DFT results

With r2SCAN meta-GGA, we obtain for MgPd2Ga (#194) a compression modulus of 113 GPa. Calculations on LiTbP4O12 (#15) with r2SCAN meta-GGA yield a G of 39 GPa and an elastic modulus (E) of 96 GPa. With r2SCAN meta-GGA, we obtain for Hf3Sb2N2 (#166) a magnetic moment per atom of 0.00 μ_B/atom. Calculations on substitutional thallium on the lead site in PbSn2I6 (#162) with the study of a defect (r2SCAN+rVV10, against HSE06's band edges, with one trapped carrier's self-interaction removed) yield an E_form (mid-gap Fermi level, growth conditions favoring the defect) of 0.24 eV. With r2SCAN meta-GGA, we obtain for the Th2Ge3Te(010) surface (#40) (remark: on (010), next to Te and Th) a kinetic barrier to dissociative adsorption of H2 gas with the r2SCAN meta-GGA of 1.97 eV and a r2SCAN transition-state energy for H2 dissociation of 1.97 eV. With an estimate of Ce³⁺'s light (PBEsol ΔSCF and a learned potential's force constants), we obtain for K2Y3BO4N2 (R-3m) an estimated ΔE_Stokes(Ce³⁺) of 0.21 eV and an estimated PL linewidth of each Ce(III) doublet component at T = 300 K of 197 meV. Calculations on ordered Ta1.5Nb0.5Si (#65) with DFT (PBEsol) yield a heat of formation of -0.61 eV per atom. Calculations on La3MoO6 (R-3) with r2SCAN+U+rVV10 (remark: the magnetic order is undecided) yield a maximum local magnetic moment of 1.85 μB, a saturation magnetization of 0.00 T and a min(E_non-FM) − EFM of -1 meV per magnetic atom. Calculations on Ta4WC4 (I4/m) with r2SCAN meta-GGA yield a heat of formation of -0.58 eV per atom. With optB86b-vdW, we obtain for LaBi (#139) a D_calc of 6.91 g/cm3, a ΔE vs. competing phases of 365 meV atom⁻¹ and a DOS at the Fermi level of 0.09 per eV per atom. Calculations on Ni6V2O9 (#148) with HSE06 hybrid DFT yield a calculated smallest direct band-gap energy Eg,dir of 2.87 eV, a D_calc of 6.09 g/cm3 and a ΔE vs. competing phases of 45 meV atom⁻¹. Calculations on a neutral vacant sulfur site in BaPdS (#139) (S-rich) with r2SCAN meta-GGA yield a formation enthalpy of 3.80 eV. Calculations on Lu2(CN2)3 (#182) with r2SCAN meta-GGA yield a magnetic moment per atom of 0.00 μ_B/atom. Calculations on CoRh4Pd2 (R-3m) with DFT (PBEsol) yield a D_calc of 12.07 g/cm3, a ΔE vs. competing phases of 55 meV atom⁻¹ and a DOS at the Fermi level of 1.52 per eV per atom. Calculations on Na2Mo6Se3S3 (P31m) with r2SCAN+rVV10 yield an atomic volume of 20.7 Å3/atom. With r2SCAN+rVV10, we obtain for CsY3Ga2Te4 (#10) a calculated E_gap of 0.00 eV. With r2SCAN meta-GGA, we obtain for the Ca2Ta2O7(001) surface (#4) a γ_surf of 0.57 J m⁻². With r2SCAN meta-GGA, we obtain for MgHfO3 (#62) a compression modulus of 180 GPa. Calculations on the V6Mo5Ru(100) surface (#71) with r2SCAN meta-GGA yield a γ_surf of 2.98 J m⁻². With r2SCAN meta-GGA, we obtain for Tl9GaTi3O12 (P21) a G of 10 GPa and an elastic modulus (E) of 25 GPa. Calculations on CaThTe2 (P4/mmm) with HSE06 hybrid DFT yield a calculated E_gap of 0.00 eV. Calculations on Cu3P4S3I3 (#62) with r2SCAN+rVV10 yield a magnetic moment per atom of 0.00 μ_B/atom. With r2SCAN+rVV10, we obtain for Ta3Ru8Al3Sn2 (#123) a compression modulus of 251 GPa. With r2SCAN+rVV10, we obtain for Ba4AgI3 (P2/c) a magnetic moment per atom of 0.00 μ_B/atom. Calculations on the Lu2Zn6Th2O6S7(100) surface (#115) with r2SCAN meta-GGA yield a γ_surf of 0.76 J m⁻². Calculations on the Fe3Al2Si3(103) surface (#118) with r2SCAN meta-GGA (remark: perhaps lowered by a distortion) yield a γ_surf of 1.75 J m⁻². With HSE06+D3, we obtain for Cs2MgGeTe2Se2 (C2/c) a calculated smallest direct band-gap energy Eg,dir of 2.32 eV, a calculated band-gap energy (incl. SOC) of 2.11 eV, a D_calc of 4.55 g/cm3 and a ΔE vs. competing phases of 38 meV atom⁻¹. Calculations on BaIn2Te4 (#97) with r2SCAN meta-GGA yield a D_calc of 5.39 g/cm3, a ΔE vs. competing phases of 14 meV atom⁻¹ and an E_coh per atom of 3.24 eV per atom. With r2SCAN meta-GGA, we obtain for Pt8Sn (#139) a compression modulus of 252 GPa. With r2SCAN meta-GGA, we obtain for CsCl-type LuRh a compression modulus of 135 GPa. With HSE06 hybrid DFT, we obtain for InAlF6 (R-3) a calculated smallest direct band-gap energy Eg,dir of 7.86 eV and a calculated band-gap energy (incl. SOC) of 7.75 eV. Calculations on the Zn2Sn3Ta2O13(103) surface (#2) with r2SCAN meta-GGA yield a γ_surf of 1.23 J m⁻².